Computed values

[HSE06 with spin-orbit coupling] CuNb3O8 (P21/c), geometry: r2SCAN: computed direct gap E_g^dir = 1.84 eV [experiment: smallest direct gap = 1.45 eV (powder, optical absorption edge)]
[vdW-DF-cx] BaHgS2 (Pmc21): formation energy per atom = -1.26 eV/atom
[rev-vdW-DF2] Ag2MoI4O14 (C2/c): formation energy per atom = -0.68 eV/atom
[HSEsol] rocksalt barium sulfide: computed bandgap = 2.96 eV [experiment: band gap = 3.81 eV (NaCl type, single crystal, 2 K, indirect, X conduction band to Γ valence band)]
[vdW-DF-cx] ottemannite tin sesquisulfide (Pnma): lattice constant a = 8.748 Å, b-axis lattice constant = 3.780 Å, unit-cell parameter c = 13.875 Å [experiment: a = 8.864, b = 3.747, c = 14.02 Å (diffraction, on the paper's own axes)]
[LAK] rutile-type iridium oxide: lattice constant a = 4.538 Å, unit-cell parameter c = 3.192 Å [experiment: a = 4.499, c = 3.153 Å (rutile, 300 K, synchrotron powder XRD)]
[r2SCAN meta-GGA] GaMo4S8 (F-43m): formation energy per atom = -0.93 eV/atom
[HSEsol] pyrite-type ruthenium disulfide (Pa-3): lattice constant a = 5.557 Å [experiment: a = 5.6 Å (pyrite, 298 K, X-ray diffraction)]